Simulation summary

MACE-MPA-0 (machine-learned potential) run on TiTaNbCo9 in P4mm, -1.5% (110) biaxial strain finished: strain-induced change in total energy = 7.028 meV/atom, direction-averaged in-plane stress σip (positive for tension) = -6.323 GPa
PET-OMat-S (machine-learned potential) run on Fe6CoNi in Amm2, -0.5% (001) biaxial strain finished: volume per atom = 11.4 Å3/atom
PBE+D3(BJ) run on wurtzite InSb finished: lowest ω_opt(Γ) (< 0 if imaginary) = 20.80 1/cm
PBE+D3(BJ) run on ordered In0.75Ga0.25Se in P3m1, -1% uniaxial deformation along [1-100] finished: average transverse strain = 0.239 %
MACE-MPA-0+D3(BJ) (machine-learned potential) run on WMoSe4 in Pmmn, -0.5% uniaxial strain along [010] finished: volume per atom = 20.5 Å3/atom
PET-OMAD-S (machine-learned potential) run on In4AlN2As3 in R3m finished: volume per atom = 21.5 Å3/atom
PET-MAD-S 1.6+D3(BJ) (machine-learned potential) run on MgZnPF in P-6m2 finished: formation energy per atom = -1.50 eV/atom
PBE+D3(BJ) run on ReWS4 in P-6m2 finished: formation energy per atom = -0.67 eV/atom
PBE run on TiNbAlC in P-3m1, +0.75% biaxial strain in the (0001) plane finished: a = 3.115 Å, unit cell dimension c = 13.81 Å, D_calc = 5.145 g/cm³, nearest-neighbor distance averaged over all atoms = 2.338 Å, shortest Nb nearest-neighbour distance = 2.182 Å, largest Nb–ligand distance in the first coordination shell = 2.182 Å
PBE run on ordered Sn0.5Ge0.5Sb2Te4, freestanding sheet, uniaxial strain of +0.8% in the sheet plane, transverse to the shortest primitive vector (remark: doubtful: the k-points may have missed a band edge, or a crossing of bands) finished: ionization potential = 5.10 eV
HSE06 run on YTaBr7Cl in P1, +1.2% biaxial strain in the (100) plane finished: computed band-gap energy = 2.35 eV
rev-vdW-DF2 run on ordered PbSe0.5Te0.5 in P21/m finished: volume per atom = 31.9 Å3/atom
PBEsol run on ordered K0.75Rb0.25NaS in P-43m finished: formation energy per atom = -1.01 eV/atom
PBE run on LiBiF6 in R-3 finished: computed Eg (direct) = 2.685 eV
HSE03 run on YSc4InN6 in P4mm finished: computed Eg (direct) = 0.927 eV
PBE run on ordered Sr0.5Ca0.5TiO3 in P4/mmm finished: a = 3.912 Å, unit cell dimension c = 7.820 Å, D_calc = 4.433 g/cm³, nearest-neighbor distance averaged over all atoms = 2.109 Å, shortest O nearest-neighbour distance = 1.929 Å, largest O–ligand distance in the first coordination shell = 1.981 Å
PBE run on Zr6NbN7 in R-3m, -1.5% biaxial strain in the (0001) plane finished: mean density of states in a window of roughly ±0.4 eV centred on EF = 0.329 states/eV per atom
r2SCAN run on BaFe4O6 in C2/m finished: computed band gap on the k-point mesh, which may exceed the true gap (0 if below 0.1 eV) = 0.00 eV
LDA run on ordered In0.75Al0.25N in P3m1 finished: computed Eg (direct) = 0.227 eV
optB88-vdW run on 3R-GaSe, +1% (0001) biaxial strain finished: strain-induced change in total energy = 1.760 meV/atom, direction-averaged in-plane stress σip (positive for tension) = 1.031 GPa
PBEsol run on InGa2B2As5 in I-4m2 finished: modulus of rigidity (Hill average) = 50.72 GPa, Hill-averaged Young's modulus = 126.8 GPa, elastic tensor component C11 = 158.1 GPa, elastic tensor component C12 = 30.31 GPa, elastic tensor component C13 = 57.96 GPa
PBE run on Sn2Cd2Se3Te in Pmmm, +2.25% biaxial strain in the (001) plane finished: a = 4.344 Å, unit cell dimension b = 6.068 Å, unit cell dimension c = 8.379 Å, D_calc = 6.216 g/cm³, nearest-neighbor distance averaged over all atoms = 2.972 Å, shortest Sn nearest-neighbour distance = 2.933 Å
PET-OMat-S (machine-learned potential) run on Zr2PdNi in P4/mmm finished: formation energy per atom = -0.48 eV/atom
r2SCAN run on PbS in F-43m finished: volume per atom = 35.9 Å3/atom; vs measured: PbS (Fm-3m): volume = 25.91 Å³/atom (150 K, diffraction)
PBEsol run on ordered Ga0.5Al0.5Sb in P3m1, -0.5% (10-10) biaxial strain finished: volume per atom = 28.7 Å3/atom
PET-OMat-S+D3(BJ) (machine-learned potential) run on NaNdS2 in R-3m, under biaxial strain of +1% in the (0001) plane, other dimensions fixed finished: strain-induced change in total energy = 1.879 meV/atom, direction-averaged in-plane stress σip (positive for tension) = 1.247 GPa
MACE-MPA-0 (machine-learned potential) run on ordered AlAs0.5Sb0.5 in P-4m2, +2% (001) biaxial strain finished: volume per atom = 26.8 Å3/atom
PBEsol run on Pt4Pd3NiSi8 in Pm, +2% biaxial strain in the (001) plane finished: volume per atom = 14.7 Å3/atom
PBEsol run on cubic Ag2O finished: volume per atom = 17.5 Å3/atom; vs measured: volume = 17.50 Å³/atom (diffraction)
PET-OMat-S (machine-learned potential) run on LaBiAl2O6 in P42/mcm, -2% (001) biaxial strain finished: volume per atom = 10.8 Å3/atom
MACE-MPA-0 (machine-learned potential) run on ordered Hf0.5Ti0.5SnO4 in I-42m finished: lowest ω_opt(Γ) (< 0 if imaginary) = -105.1 1/cm
HSE06@PBE run on 2H-WSSe in P63mc, under biaxial strain of +2% in the (0001) plane, other dimensions fixed finished: computed band-gap energy = 1.24 eV; vs measured: WSSe (P3m1): optical gap = 1.84 eV (film, 1 layer, photoluminescence band centre)